| crystal | symmetry | case | method | remark | result | experiment |
|---|---|---|---|---|---|---|
| aluminum nitride | F-43m, cubic | (110) face, 9.3 Å film | r2SCAN meta-GGA | - | E_vac − E_VBM 5.83 eV | AlN (P63mc): ionisation energy 9.5 eV (air-exposed epitaxial film, unchanged after sputter and anneal, synchrotron ARUPS) |
| zirconium nitride | P63/mmc, hexagonal | - | DFT (PBE) | - | a-axis lattice constant 3.193 Å; cell parameter along the c axis 5.493 Å; ρ 7.207 g/cm^3; avg. NN distance rNN 2.299 Å; shortest interatomic distance 2.299 Å | ZrN (B1, Fm-3m): density 7.369 g/cm³ (calculated from X-ray lattice constant) |
| K2PbPCl | Cmmm, orthorhombic | - | DFT (PBEsol) | - | theoretical band-gap energy 0.00 eV | - |
| HfPtSSe3 | P3m1, trigonal | I_{Se} (site 1 of 3), 1 in 12 | r²SCAN+rVV10 | - | density of states N(E) averaged over approximately EF ± 0.4 eV 0.214 states/eV per atom | - |
| VMoSTe3 | P3m1, trigonal | neutral v_{Te} (site 1 of 3), 24-atom cell, from the pure elements | DFT-LDA | doubtful: it includes the strain energy of another functional's geometry | ΔEf 1.34 eV | - |
| CdCl2 | R-3m | neutral Cl interstitial, 48-atom cell | HSE06 hybrid DFT | doubtful | theoretical largest gap near EF 2.010 eV | undoped CdCl2 (R-3m): band gap 6.4 eV (single crystal, near-normal-incidence reflectance) |
| Pt3PdBi7Sb | R3, rhombohedral | - | DFT (PBE) | - | ρ 12.04 g/cm^3; avg. NN distance rNN 2.782 Å; a-axis lattice constant 9.548 Å; cell parameter along the c axis 11.93 Å; mean interatomic distance between bismuth and its 4 nearest neighbouring atoms 2.882 Å; mean interatomic distance between antimony and its 4 nearest neighbouring atoms 2.795 Å | - |
| beta-silicon nitride | - | (0001) face, 7.3 Å film | HSE06@PBE | - | theoretical lowest direct bandgap 3.361 eV | bulk Si3N4 (γ, spinel, Fd-3m): band gap 5.05 eV |
| FeCoP2S6 | C2, monoclinic | two-dimensional (2D) nanosheet, 1 layer | DFT-LDA | - | theoretical band-gap energy 0.00 eV | - |
| CsCNS | Pnma | (100) surface, 11.9 Å film | DFT (PBEsol) | - | E_vac − E_VBM 5.59 eV | - |
| BaSe2 | C2/c | - | MS2 | doubtful: it includes the strain energy of another functional's geometry | enthalpy of formation -1.54 eV atom⁻¹ | - |
| InGaP2 | P3m1, trigonal | (11-20) face, 10.0 Å film | PBEsol+D3 | - | E_vac − E_VBM 5.32 eV | - |
| vanadium nitride | P63/mmc, hexagonal | - | DFT (PBE) | - | density of states N(E) averaged over approximately EF ± 0.2 eV 0.503 states/eV per atom; Fermi-surface average of vF 2.653 10⁵ m/s | - |
| NaLiAl2Se4 | C2221, orthorhombic | (010) face, 9.6 Å film | PBEsol+D3 | - | CBM depth below vacuum 3.27 eV | - |
| cinnabar cadmium telluride | P3121, trigonal | (10-10) face, 9.1 Å film | HSE06@PBE | - | CBM depth below vacuum 4.05 eV | CdTe (F-43m): electron affinity 4.5 eV (300 K) |
| Ti2TaVO8 | P1, triclinic | - | SevenNet-0 (machine-learned potential) | - | average volume per atom 11.2 A^3/atom | - |
| Fe4SnSi3 | R3, rhombohedral | - | DFT (PBE) | - | density of states N(E) averaged over approximately EF ± 0.4 eV 0.812 states/eV per atom; spin polarization near EF -52.89 %; maximum atom-resolved spin moment 1.496 Bohr magnetons | - |
| Bi2Sb2SeTe5 | Pm, monoclinic | two-dimensional (2D) nanosheet, 1 layer | DFT-LDA | - | theoretical band-gap energy 0.77 eV | - |
| Si3Ge2Sn | Imm2, orthorhombic | (010) face, 4.0 Å film, hydrogen-capped | DFT (PBEsol) | - | E_vac − E_VBM 4.74 eV | - |
| ZrSSe | P3m1, trigonal | two-dimensional (2D) nanosheet, 2 layers | optB88-vdW | doubtful | E_vac − E_VBM 5.78 eV | - |
| InGaN2 | R3m, rhombohedral | Sn_{In}, 1 in 7 | PBE+D3(BJ) | doubtful: it includes the strain energy of another functional's geometry | substitution energy E_sub 0.36 eV | - |
| K6Si2O7 | P21/c, monoclinic | Cl_{O} (site 3 of 4), 1 in 14 | PBE+D3(BJ) | doubtful: it includes the strain energy of another functional's geometry | substitution energy E_sub 3.67 eV | - |
| BiSbTe3 | R-3m, rhombohedral | P_{Te} (next to 3 Sb), 5.56% P | PBE+D4 | - | theoretical highest occupied to lowest unoccupied eigenvalue gap 0.000 eV | - |
| AgHf2N3 | R-3m, rhombohedral | (11-20) face, 9.8 Å film | DFT (PBEsol) | - | γ_surf 1.88 J/m^2 | - |